With GGA-PBE, we obtain for CuAg3O2 (space group Ibam, No. 72) a theoretical band gap of 0.00 eV. Calculations on K4NaCl5 (space group I4/m, No. 87) with HSE06@PBE yield a theoretical band gap of 6.49 eV. With DFT-LDA, we obtain for the InGa4P5 (11-20) surface (space group R3m, No. 160) (7.8 Å thick film) a theoretical band gap of 1.16 eV. With rSCAN, we obtain for Ga2AlAs3 (space group Imm2, No. 44) a theoretical band gap of 1.11 eV. With HSE03, we obtain for the TiPdSi (110) surface (space group F-43m, No. 216) (4.1 Å thick film) (remark: doubtful: the step to a band edge, which was taken from another method's bands, may not hold here) a theoretical band gap of 0.57 eV. Calculations on BaCa2Sb2 (space group P-3m1, No. 164) with HSE06@PBE yield a theoretical band gap of 1.72 eV. With HSE06+D3(BJ)-ATM, we obtain for Sn2AsPCl2 (space group Pm) a theoretical band gap of 2.28 eV. Calculations on InGaAl2Sb4 (space group I-42m, No. 121) with GGA-PBEsol yield a theoretical band gap of 0.55 eV. With HSE06@PBE, we obtain for GeP (germanium phosphide) (space group C2/m, No. 12) a theoretical band gap of 0.74 eV. Measurements on it find a band gap of 0.9 eV. Calculations on V3W (space group Fm-3m, No. 225) with GGA-PBE yield a theoretical band gap of 0.00 eV. Calculations on the RbTlSnF6 (11-20) surface (space group P3m1, No. 156) (12.4 Å thick film) with GGA-PBE yield a theoretical band gap of 4.88 eV. With GGA-PBEsol, we obtain for ferroelectric lithium niobate a theoretical band gap of 3.47 eV. As measured, it has a band gap of 4.0 eV (approximate). With optB88-vdW, we obtain for the (001) surface of rock-salt TlBr (space group Fm-3m) (13.5 Å film) a theoretical band gap of 2.63 eV. Experimentally, bulk TlBr (CsCl type, Pm-3m) has a band gap of 2.68 eV (indirect). With HSE, we obtain for a sheet of Sb3GaSe4Te2 a theoretical band gap of 0.52 eV. With WC, we obtain for the (001) surface of NiCu6 (space group C2/m) (7.6 Å film) a theoretical band gap of 0.00 eV. With GGA-PBEsol, we obtain for the zircon-type hafnium silicate (110) surface (11.7 Å thick film) a theoretical band gap of 4.45 eV. As measured, bulk HfSiO4 (amorphous) has a band gap of 6.0 eV. Calculations on ZnBi2O6 (space group Pmn21) with BLYP (remark: doubtful: the gap is so narrow that the bands may be crossed or inverted) yield a theoretical band gap of 0.09 eV. Experimentally, ZnBi2O6 (P42/mnm) has a band gap of 1.8 eV (approximate, n-type conductor). With HSE, we obtain for HfSn4S10 (space group C2/m, No. 12) a theoretical band gap of 1.57 eV. With HSE06@PBE, we obtain for Na8Tl2Cl7FBr2 (space group Pm, No. 6) a theoretical band gap of 4.17 eV. With HSE06@PBE, we obtain for WSeTe (space group P-3m1, No. 164) a theoretical band gap of 0.95 eV. Calculations on the (001) face of cassiterite (tin dioxide) (8.0 Å thick film) with GGA-PBEsol yield a theoretical band gap of 0.54 eV. As measured, SnO2 (P42/mnm) has a band gap of 3.6 eV (n-type). Calculations on the (0001) surface of alpha-Ga2O3 (space group R-3c) (4.5 Å film) with PBEsol+D3 yield a theoretical band gap of 2.36 eV. In the lab, bulk Ga2O3 (α, corundum, R-3c) shows a band gap of 5.1 eV. With PBE0, we obtain for AlAs (aluminum arsenide) a theoretical band gap of 2.84 eV. When it is measured, the band gap is 2.13 eV (indirect). With GGA-PBEsol, we obtain for the Ti2TaW3 (11-20) surface (space group P3m1, No. 156) (9.0 Å thick film) a theoretical band gap of 0.00 eV.